compound  symmetry  case  lab value  method  remark  result
SnGe2O6  C2  -  -  HSE06@PBE  -  theoretical energy gap 4.4 eV
Si₄TaTi  F222  at 16 GPa  -  WC  -  mean density of states in a window of roughly ±0.2 eV centred on E_F 0.240 states/eV per atom
zinc-blende HfN  -  (001) biaxial strain, ε = -2.4%  -  PBE  -  mean density of states in a window of roughly ±0.2 eV centred on E_F 0.318 states/eV per atom; mean magnitude of the group velocity on the Fermi surface 7.455 10⁵ m/s; energy difference ΔE with respect to the unstrained lattice 16.58 meV/atom; ⟨σ_∥⟩ (tension positive) -7.660 GPa
GeSi  P3m1  -  -  LDA  -  Θ_D (elastic) 468.3 K
BaCaHfO₆Ti  I4̄  (001) biaxial strain, ε = -1.5%  -  LDA  -  energy difference ΔE with respect to the unstrained lattice 6.057 meV/atom; ⟨σ_∥⟩ (tension positive) -5.025 GPa
AlInPSb  P3m1  (112̄0) biaxial strain, ε = +2.25%  -  PBEsol  -  lowest Γ-point phonon frequency excluding acoustic modes (imaginary reported as negative) 50.07 1/cm
OPd  P4₂/mmc  in the unit cell of NiO  -  LDA  -  mean density of states in a window of roughly ±0.2 eV centred on E_F 0.115 states/eV per atom
Cd4ZnTe5  Imm2  -  -  PBE  -  cell length a 4.611 Å; unit cell dimension b 23.10 Å; unit-cell edge length c 6.533 Å; mass density 5.503 g cm⁻³; mean nearest-neighbor separation 2.790 Å
AgInO  C2/c  -  -  PBEsol  -  Θ_D (elastic) 141.3 K
CuO₈V₃Y  P3m1  -  -  PBE+U  -  cell length a 5.914 Å; unit-cell edge length c 5.084 Å
2H-CSi  P6₃mc  starting from the wurtzite structure  volume = 10.34 Å³/atom (diffraction)  PW91  -  average volume per atom 11 A^3/atom
Co₄FeMnNi₂  P3m1  (0001) biaxial strain, ε = -2%  -  PET-OMat-S (machine-learned potential)  -  energy difference ΔE with respect to the unstrained lattice 8.343 meV/atom; ⟨σ_∥⟩ (tension positive) -5.228 GPa
trigonal Te  P3221  -1.5% uniaxial strain along [1-100]  -  LDA  -  energy difference ΔE with respect to the unstrained lattice 0.744 meV/atom; uniaxial stress (tension positive) -0.530 GPa
Mo₃O₈W  R3̄  -  -  MACE-MPA-0 (machine-learned potential)  -  second-order elastic constant C44 83.05 GPa; VRH Poisson's ratio 0.322; polycrystalline longitudinal sound velocity 7.067 km s⁻¹; polycrystalline transverse sound velocity 3.621 km s⁻¹; Θ_D (elastic) 534.9 K
MnNiO₆Y₂  P6̄m2  -  MnNiO6Y2 (P21/c): saturation moment per atom = 0.497 μB (polycrystal, 5 K, magnetization up to 5 T)  r2SCAN  -  net magnetic moment μ 0.4 μ_B/atom
AlInN2  P3m1  -  -  PBE  without LO-TO splitting  maximum zone-center phonon frequency (no LO-TO splitting) 689 1/cm